Computed values

Experiment gives Re3B (Cmcm) a = 2.89, b = 9.313, c = 7.258 Å (diffraction, on the paper's own axes). Experiment gives unstrained Re3B (Cmcm) a density of 19.66 g/cm³ (X-ray density). Re3B (Cmcm, no. 63) (uniaxial strain ∥ [100]: -1.6%) was studied in DFT (PBE), where its cell parameter a equals 2.858 Å, its unit cell dimension b equals 9.444 Å, its c equals 7.387 Å, its mass density equals 18.97 g/cm^3, its mean nearest-neighbor separation equals 2.229 Å and its distance from rhenium to the closest atom in its first coordination shell equals 2.216 Å.